Computed values

At the hybrid DFT (HSE06) level, PtNiSi [P4/nmm] shows an average DOS within approximately ±0.2 eV of the Fermi level of 0.084 states/eV per atom.

At the PET-OMAD-S (machine-learned potential) level, RuRh2Al3 [P4/mmm] (remark: without LO-TO splitting) shows an ω<sub>max</sub>(Γ) of 378 cm-1.

According to r2SCAN+D3(BJ), SbTeCl [C2/m] (lattice fixed to that of SbSeCl) (remark: doubtful: the gap is so narrow that the bands may be crossed or inverted) has a calculated VBM–CBM gap of 0.1 eV.

At the AM05 level, Pt<sub>4</sub>Pd<sub>3</sub>Al [I4/mmm] shows a V/N of 14 Å^3/atom.

At the DFT (r2SCAN) level, Cs2HfBr4I2 [I4/mmm] (remark: doubtful) shows a m<sub>h</sub>* (harmonic average over directions) of 1.106 m0.

At the AK13 level, CsTlTe [P3m1] (remark: doubtful) shows a m<sub>e</sub>* of 1.62 m0.

According to r2SCAN+D4, Cs<sub>2</sub>Cd<sub>2</sub>F<sub>4</sub>BrCl [I4mm] has a m<sub>e</sub>* of 0.45 m0.

According to r2SCAN-L, V<sub>3</sub>Si<sub>5</sub>Ge [C2] has a ΔE<sub>f</sub> of -0.3 eV atom⁻¹.

According to DFT (LDA), Hf<sub>2</sub>N [I4<sub>1</sub>/amd] (lattice fixed to that of Ti<sub>2</sub>N) has an average DOS within approximately ±0.2 eV of the Fermi level of 0.410 states/eV per atom.

At the PET-OMAD-S (machine-learned potential) level, MgCd<sub>4</sub>Se<sub>5</sub> [R3m] (+1.2% isotropic strain within the (0001) plane) shows a V/N of 28 Å^3/atom.

At the DFT (PBEsol) level, LiTaRuSi [F-43m] shows a wavenumber of the lowest-lying optical phonon at the Brillouin zone centre (negative if imaginary) of 212.9 cm-1, a direction-averaged optical dielectric constant of 21.14, a mean long-wavelength refractive index of 4.597 and a double refraction (n<sub>e</sub> − n<sub>o</sub>) of 0.000.

According to hybrid DFT (HSE06), SrFe2Sb2 [P-3m1] (remark: doubtful: it relaxed to a cell whose proportions differ from the given one's by over 8%; without LO-TO splitting) has an ω<sub>max</sub>(Γ) of 223 cm-1.

At the DFT (PBEsol) level, Ti<sub>2</sub>NbSn [Fm-3m] (remark: without LO-TO splitting) shows an ω<sub>max</sub>(Γ) of 253 cm-1.

Measurements on Ag (P63/mmc) find a volume of 17.81 Å³/atom (diffraction). According to PET-OMat-S (machine-learned potential), 2H-Ag has a V/N of 18 Å^3/atom.

At the DFT (r2SCAN) level, GaZn2Ge [R3m] shows a theoretical density of 6.328 g/cm3, a lattice parameter along the a axis of 4.023 Å, a lattice parameter c of 15.34 Å and a Zn-site bond length averaged over the 7 nearest neighbours of 2.645 Å.

At the DFT (PBEsol) level, Sr<sub>6</sub>Mg<sub>3</sub>ZnCu<sub>2</sub> [Cmmm] shows a ΔE<sub>f</sub> of 0.0 eV atom⁻¹.

At the HISS level, Zr<sub>2</sub>MoAu [Fm-3m] ((001)-plane biaxial strain: +3%, cell clamped out of plane) shows a calculated VBM–CBM gap of 0.0 eV.

At the vdW-DF-cx level, CoNiCuAl2 [P3m1] (+4.5% shear strain between [0001] and [1-100]) shows an average DOS within approximately ±0.2 eV of the Fermi level of 0.572 states/eV per atom, an energy relative to the unstrained structure of 4.045 meV/atom and a shear stress component of 2.223 GPa.

At the r2SCAN+D3(BJ) level, TiW<sub>2</sub>C<sub>2</sub> [Immm] shows a V/N of 12 Å^3/atom.

At the DFT (PBEsol) level, Co<sub>4</sub>PtAl<sub>5</sub> [P4/mmm] (remark: without LO-TO splitting) shows an ω<sub>max</sub>(Γ) of 411 cm-1.

At the hybrid DFT (HSE06) level, Cu2Ga2SeTe3 [C2] (-3.6% biaxial strain in the (001) plane, other dimensions held) shows a wavenumber of the lowest-lying optical phonon at the Brillouin zone centre (negative if imaginary) of 52.16 cm-1.

At the r2SCAN+D3(BJ) level, Hf<sub>2</sub>TaReS<sub>4</sub>Se<sub>4</sub> [C2/m] shows a Re-site bond length averaged over the 6 nearest neighbours of 2.477 Å.

According to optB88-vdW, LuIr [P6<sub>3</sub>/mmc] has an average DOS within approximately ±0.2 eV of the Fermi level of 0.952 states/eV per atom, an average v<sub>F</sub> of 3.458 10⁵ m/s, a Hill shear modulus of 42.32 GPa, an aggregate Young's modulus Y (VRH) of 114.0 GPa, a second-order elastic constant C<sub>11</sub> of 158.7 GPa and a second-order elastic constant C<sub>12</sub> of 80.75 GPa.

According to DFT (LDA), GeSi<sub>3</sub> [P2/m] (-1.5% isotropic strain within the (010) plane) (remark: doubtful: the gap is so narrow that the bands may be crossed or inverted) has a calculated VBM–CBM gap of 0.0 eV.